Simulation summary

In the lab, AgSbS2 (miargyrite, monoclinic, Cc) at ambient pressure shows a band gap of 1.72 eV (powder, diffuse reflectance spectroscopy). AgSbS2 [Pnma] (at 3 GPa) was studied in M08-HX, where its calculated direct gap E_g,dir equals 4.624 eV and its optical transition energy (median) equals 7.198 eV.
Within TASK, IrSbP [P21/c] is found to have a calculated direct gap E_g,dir of 1.339 eV.